Formula  Symmetry  System  Functional  Remark  Result  measured
tetragonal SiS2  I-42d  +0.75% biaxial strain in the (001) plane  PET-OMat-S (machine-learned potential)  -  atomic volume 23.4 A^3/atom  unstrained SiS2 (I-42d): volume = 21.34 Å³/atom (diffraction)
ordered FeSe0.5Te0.5  #187  under uniaxial strain of -3% in the [1-100] direction  DFT-PBEsol  -  net spin moment 0.78 μB/atom  -
Au2SrAs2  #129  -  DFT-PBE  -  DOS within ~0.2 eV of EF 0.401 states/eV per atom  -
MgNaSb  #129  -  DFT-r2SCAN  -  crystallographic density Dx 3.412 g/cc; mean NN distance 2.985 Å; a 4.642 Å; lattice constant c 7.637 Å; average distance from the Sb site to its 9 nearest neighbors 3.164 Å  a = 4.653 Å
Mo2WTa2  #107  (001) in-plane biaxial strain of -0.75%  EAM (force field)  -  E_strained − E_unstrained 2.057 meV per atom; mean in-plane stress σ∥ (positive = tensile) -2.671 GPa  -
Cd2Mg5O7  #139  (001) in-plane biaxial strain of +3%  PET-MAD-S 1.6 (machine-learned potential)  -  atomic volume 11.1 A^3/atom  -
ordered Sc0.5Al0.5N  #166  under uniaxial strain of +2% in the [11-20] direction  DFT-PBEsol  -  hole effective mass mh* harmonically averaged over directions 0.478 mₑ; E_strained − E_unstrained 4.674 meV per atom; applied uniaxial stress (σ > 0 for tension) 7.546 GPa  -
Al2YLaO6  #155  -  DFT-PBE  doubtful  hole effective mass mh* harmonically averaged over directions 1.023 mₑ  -